formula & symmetry & theory & remark & longitudinal speed of sound in a polycrystal [km/s] & transverse speed of sound in a polycrystal [km/s] & elastic Debye temperature [K] & experiment \\
\hline
A15 Mo$_3$Si & - & PET-OMAD-S (machine-learned potential) & - & 6.860 & 3.868 & 527.2 & Debye temperature = 450 K \\
Sr2Ni2Ru2SiGe3 & C2 & DFT (PBEsol) & - & 4.949 & 2.933 & 371.1 & - \\
FeCoNi$_2$ & P4/mmm, #123 & DFT (PBEsol) & - & 6.476 & 3.553 & 537.2 & - \\
fluorite-type PtSn2 & Fm-3m & PET-OMAD-S (machine-learned potential) & - & 3.230 & 1.156 & 138.8 & - \\
Mg$_2$AuAs & Fm$\bar{3}$m, #225 & MACE-MPA-0 (machine-learned potential) & - & 3.385 & 1.137 & 144.2 & - \\
Cu$_3$ScIn$_2$O$_6$ & C2/m, #12 & DFT (PBEsol) & doubtful: it relaxed to a cell whose proportions differ from the given one's by over 8% & 5.668 & 2.528 & 357.8 & - \\
V$_9$Ti$_2$Re & Cmmm, #65 & DFT (PBEsol) & - & 5.714 & 2.337 & 330.3 & - \\
ordered La$_2$Se$_{1.5}$S$_{1.5}$ & Pmc2$_1$, #26 & DFT (PBEsol) & - & 4.452 & 2.393 & 269.9 & - \\
Ga3Al2P3As2 & Imm2 & DFT (PBEsol) & - & 5.969 & 3.419 & 408.6 & - \\
Ru$_4$NiRh$_3$P$_4$ & P$\bar{4}$3m, #215 & SevenNet-0 (machine-learned potential) & - & 6.014 & 2.515 & 349.9 & - \\
KBaHgSb & F-43m & PET-MAD-S 1.6+D3(BJ) (machine-learned potential) & - & 2.616 & 1.452 & 147.0 & - \\
Ba$_2$Ag$_3$P & Pmm2, #25 & DFT (PBEsol) & - & 3.409 & 1.792 & 199.1 & - \\
HfZrSn$_2$O$_8$ & C2, #5 & DFT (PBEsol) & - & 6.359 & 3.306 & 490.3 & - \\
Sr$_3$CaPt$_4$Ga$_2$ & C2, #5 & DFT (PBEsol) & - & 3.687 & 1.954 & 230.5 & - \\
YCu4Ag & F-43m & PET-OMat-S (machine-learned potential) & - & 4.110 & 1.922 & 260.2 & Debye temperature = 294 K (calorimetric, relaxation calorimetry) \\
Tl$_2$SCl$_6$ & Fm$\bar{3}$m, #225 & PET-OMAD-S (machine-learned potential) & - & 2.560 & 1.379 & 157.4 & - \\
Sr$_2$ZnGa$_3$ & Cm, #8 & DFT (PBEsol) & - & 4.129 & 2.518 & 292.6 & - \\
HfGaAl & Imma, #74 & DFT (PBEsol) & - & 5.179 & 3.144 & 406.0 & - \\
NbCoSi & F$\bar{4}$3m, #216 & PET-OMat-S (machine-learned potential) & - & 7.057 & 3.781 & 509.8 & - \\
LiRhIn$_2$ & Fm$\bar{3}$m, #225 & PET-OMAD-S (machine-learned potential) & - & 4.176 & 2.112 & 276.5 & - \\
LaCaAuAg & F$\bar{4}$3m, #216 & PET-OMat-S (machine-learned potential) & - & 3.212 & 1.637 & 184.1 & - \\
ZnNiCu & Imma, #74 & DFT (PBEsol) & - & 5.029 & 2.367 & 344.6 & - \\
TiNb2Al9 & P-3m1 & DFT (PBEsol) & - & 7.210 & 4.130 & 547.5 & - \\
La$_2$Fe$_2$AlSiC & Cm, #8 & HSE06 hybrid DFT & - & 5.123 & 2.974 & 374.4 & - \\